Simulation summary

lead tin titanium oxide Pb₂SnTiO₆ [No. 38]
functional: SevenNet-0 (machine-learned potential)
remark: without LO-TO splitting
highest Γ-point phonon frequency: 799 cm⁻¹

thallium indium sulfide-III [No. 194], +2% biaxial strain parallel to (112̄0)
functional: WC
remark: without LO-TO splitting
highest Γ-point phonon frequency: 281 cm⁻¹

wurtzite cadmium(II) sulfide [No. 186]
functional: DFT (r2SCAN)
remark: without LO-TO splitting
highest Γ-point phonon frequency: 295 cm⁻¹
expt.: CdS (F-43m): highest zone-centre phonon = 246 cm⁻¹ (film, 4.1 nm, 100 K, in situ resonant Raman)

lanthanum manganese aluminum oxide La₂MnAlO₆ [No. 12]
functional: MACE-MPA-0 (machine-learned potential)
remark: without LO-TO splitting
highest Γ-point phonon frequency: 612 cm⁻¹

scandium indium aluminum nitride Sc₃In₂Al₃N₈ [No. 8], Cm atomic arrangement with 67% mixed pairs
functional: PET-OMAD-S+D3(BJ) (machine-learned potential)
remark: without LO-TO splitting
highest Γ-point phonon frequency: 697 cm⁻¹

LaAu [Cmcm], at 1 GPa
functional: SevenNet-l3i5 (machine-learned potential)
remark: without LO-TO splitting
highest Γ-point phonon frequency: 106 cm⁻¹

GeHfO₃ [No. 87]
functional: SevenNet-0 (machine-learned potential)
remark: without LO-TO splitting
highest Γ-point phonon frequency: 799 cm⁻¹

titanium niobium silicide TiNbSi₄ [No. 139]
functional: MACE-MPA-0 (machine-learned potential)
remark: without LO-TO splitting
highest Γ-point phonon frequency: 365 cm⁻¹

B2CTe [P3m1]
functional: DFT-LDA
remark: without LO-TO splitting
highest Γ-point phonon frequency: 930 cm⁻¹

O3-sodium cobalt oxide, -4.5% strain applied along the [0001] axis
functional: DFT (PBEsol)
remark: without LO-TO splitting
highest Γ-point phonon frequency: 588 cm⁻¹
expt.: unstrained NaCoO2 (R-3m): highest zone-centre phonon = 586 cm⁻¹ (powder, Raman scattering)

LaSnRuTiO₆ [No. 216]
functional: SevenNet-0 (machine-learned potential)
remark: without LO-TO splitting
highest Γ-point phonon frequency: 738 cm⁻¹

IrO2 [Pa-3], +2% biaxial strain in the (111) plane
functional: DFT (PBEsol)
remark: without LO-TO splitting
highest Γ-point phonon frequency: 684 cm⁻¹
expt.: unstrained IrO2 (rutile, P42/mnm): highest zone-centre phonon = 752 cm⁻¹ (A1g, highest of Raman-active modes only, Raman scattering)